Formula	Space group	Case	Theory	Computed E_gap [eV]	observed
GeSiO4	I41md	-	LDA	3.00	-
Cd1 S1 Se1 Zn1	No. 156	(11-20) face, d_slab = 6.2 Å	revPBE	2.11	Cd0.5Zn0.5S0.5Se0.5 (wurtzite, P63mc): band gap = 2.45 eV (film, 300 K, optical transmission)